DFT results

HSE06, with r2SCAN's spin-orbit correction run on chalcopyrite ZnSiAs2 [I-42d, No. 122] finished: computed absorber band gap in the cell = 1.69 eV [experimental value: band gap = 1.74 eV (experimental pseudodirect gap quoted from Landolt-Börnstein)]
r2SCAN run on Ca3N2 [P-3m1] finished: ρ_calc = 2.87 g cm⁻³, formation energy with respect to competing phases = 87 meV per atom, crystal binding energy relative to isolated atoms = 4.03 eV atom⁻¹ [experimental value: Ca3N2 (γ): density = 2.63 g/cm³ (X-ray)]
r2SCAN run on RhGeO2 [R-3m, No. 166] finished: ρ_calc = 6.80 g cm⁻³, crystal binding energy relative to isolated atoms = 4.49 eV atom⁻¹, total DOS at the Fermi energy = 0.127 per eV per atom
r2SCAN run on Ti2Ni3Zn [P-3m1], (10-12) surface finished: E_surf = 2.10 J/m²
r2SCAN run on MgMoN2 [R-3m, No. 166] finished: ρ_calc = 6.26 g cm⁻³, crystal binding energy relative to isolated atoms = 5.03 eV atom⁻¹, total DOS at the Fermi energy = 0.318 per eV per atom
r2SCAN run on CaPt4Ge2 [P42/mnm, No. 136] finished: ρ_calc = 13.28 g cm⁻³, formation energy with respect to competing phases = 12 meV per atom, crystal binding energy relative to isolated atoms = 5.38 eV atom⁻¹, total DOS at the Fermi energy = 0.43 per eV per atom
r2SCAN+D4 run on zinc-blende GaBi [F-43m], (100) surface finished: vacuum work function = 4.26 eV
r2SCAN run on (001) Ba2CaSbO5F surface [I4mm, No. 107] (remark: may be polar) finished: E_surf = 1.10 J/m²
r2SCAN run on (010) Mg2ZnS3 surface [Cc, No. 9] finished: ionization potential = 6.69 eV
HSE06+D3 run on Ge3C6O6N2H14 [P21212, No. 18] finished: formation energy = -0.65 eV atom⁻¹
r2SCAN run on langasite-type Ba3Ga3NbSi2O14 finished: ρ_calc = 5.03 g cm⁻³, formation energy with respect to competing phases = -14 meV per atom, crystal binding energy relative to isolated atoms = 5.93 eV atom⁻¹
r2SCAN run on (111) B31 NiSi surface, spin-paired calculation finished: vacuum work function = 4.73 eV [experimental value: NiSi (Pnma): work function = 4.82 eV]
r2SCAN run on Cu5S4 [I-42m, No. 121] finished: modulus of rigidity = 29 GPa, Young's modulus of elasticity = 80 GPa
r2SCAN run on Y3GaN [Pm-3m, No. 221] finished: volume = 21.2 Å3/atom
r2SCAN run on Li2TeS3 [P21/c], (001) surface finished: E_surf = 0.23 J/m²
the RPA on the bulk modulus (on r2SCAN's orbitals) run on Tc2Si [I4/mmm] finished: B_RPA = 283.1 GPa